{"compound": "CrGe2Br6", "space_group": "C2/m, no. 12", "method": "r2SCAN+U+rVV10", "site moments (Cr) [μB]": 3.55}
{"compound": "lithium protactinium oxide (Li6PaO6)", "space_group": "R-3m, no. 166", "method": "DFT-r2SCAN", "site moments (Pa) [μB]": 0.08, "site moments (O) [μB]": 0.14}
{"compound": "potassium zirconium niobium chloride (K2ZrNb6Cl18)", "space_group": "R-3, no. 148", "method": "DFT-r2SCAN", "site moments (Zr) [μB]": 0.50}
{"compound": "SrY12Co6 intermetallic", "space_group": "Im-3, no. 204", "method": "DFT-r2SCAN", "site moments (Y) [μB]": -0.11, "site moments (Sr) [μB]": 0.14, "site moments (Co) [μB]": 0.93}
{"compound": "lithium silver plutonium chloride (Li2AgPuCl6)", "space_group": "R3, no. 146", "method": "r2SCAN+U", "site moments (Pu) [μB]": 4.71}
{"compound": "vanadium(IV) sulfide", "space_group": "R-3m, no. 166", "method": "r2SCAN+rVV10", "site moments (V) [μB]": 1.03, "site moments (S) [μB]": -0.10}
{"compound": "hafnium zirconium gold carbide (HfZrAuC)", "space_group": "R3m, no. 160", "method": "DFT-r2SCAN", "site moments (Hf) [μB]": 0.04, "site moments (Zr) [μB]": 0.16, "site moments (Au) [μB]": 0.06}
{"compound": "lithium chromium sulfide (Li8CrS6)", "space_group": "P6_3cm, no. 185", "method": "DFT-r2SCAN", "site moments (Cr) [μB]": 1.82}
{"compound": "Cr3SBr4Cl3", "space_group": "P3m1, no. 156", "method": "r2SCAN+U+rVV10", "site moments (Cr) [μB]": 2.84, "site moments (S) [μB]": -0.18}
{"compound": "LaMn2Ni3 intermetallic", "space_group": "P6/mmm, no. 191", "method": "DFT-r2SCAN", "site moments (La) [μB]": -0.14, "site moments (Mn) [μB]": 3.56, "site moments (Ni) [μB]": 0.61, "measured": "ordered moment = 0.06 μB (powder, for Ni, 30 K, neutron diffraction); LaMn2Ni3 (alloy, P6/mmm): ordered moment = 2.45 μB (for Mn, 30 K, neutron powder diffraction)"}
{"compound": "francium chromium fluoride (Fr3CrF6)", "space_group": "Fm-3m, no. 225", "method": "r2SCAN+U", "site moments (Cr) [μB]": 2.42}
{"compound": "strontium nickel rhenium oxide (Sr4NiRe2O12)", "space_group": "R-3m, no. 166", "method": "r2SCAN+U", "site moments (Ni) [μB]": 1.71}
{"compound": "lithium plutonium sulfide (Li3PuS3)", "space_group": "R-3, no. 148", "method": "DFT-r2SCAN", "site moments (Pu) [μB]": 4.73, "site moments (S) [μB]": -0.04}
{"compound": "Ti3CrIn2C2", "space_group": "P3m1", "method": "DFT-r2SCAN", "site moments (Cr) [μB]": 2.01}
{"compound": "NaInNpCl6", "space_group": "P-31c", "method": "r2SCAN+rVV10", "site moments (Np) [μB]": 2.88}
{"compound": "MgHf3Co4 intermetallic", "space_group": "R-3m, no. 166", "method": "DFT-r2SCAN", "site moments (Mg) [μB]": -0.07}
{"compound": "Mg4FeRh5", "space_group": "P4/mmm", "method": "DFT-r2SCAN", "site moments (Fe) [μB]": 3.46}
{"compound": "calcium manganese selenide (CaMn4Se8)", "space_group": "R-3m, no. 166", "method": "DFT-r2SCAN", "site moments (Ca) [μB]": 0.05}
{"compound": "cobalt palladium arsenide (CoPdAs6)", "space_group": "C2/m, no. 12", "method": "DFT-r2SCAN", "site moments (Co) [μB]": 0.32, "site moments (Pd) [μB]": 0.05}
{"compound": "potassium lead vanadium chloride (KPbVCl6)", "space_group": "P312, no. 149", "method": "r2SCAN+U+rVV10", "site moments (V) [μB]": 1.77}
{"compound": "GdY2Pd3In3 intermetallic", "space_group": "Amm2, no. 38", "method": "DFT-r2SCAN", "site moments (Gd) [μB]": 7.13}
{"compound": "Ni5Ir intermetallic", "space_group": "C2/m, no. 12", "method": "DFT-r2SCAN", "site moments (Ir) [μB]": 0.83}
{"compound": "NiPt8Ga2 intermetallic", "space_group": "C2/m, no. 12", "method": "DFT-r2SCAN", "site moments (Ni) [μB]": 0.92}
{"compound": "MnNi6As", "space_group": "P4/mmm", "method": "DFT-r2SCAN", "site moments (Mn) [μB]": 3.57, "site moments (As) [μB]": 0.04}